DFT results

6H-SrMnO3 (P63/mmc) was studied in PBEsol+DMFT at 600 K, where its magnetic ions' share of the states at the poorer edge of the gap by DMFT, taken as 0 if there is no gap or a wide band sets it equals 61 % and its mean lasting moment of the Mn atoms by DMFT equals 2.90 μB.

Measurements on LaMnSi2 (Cmcm) find a saturation moment per atom of 0.45 μB (powder, 4.2 K, magnetisation extrapolated to infinite field). Within r2SCAN, LaMnSi2 (Cmcm) is found to have a net moment of 0.0 μB per atom.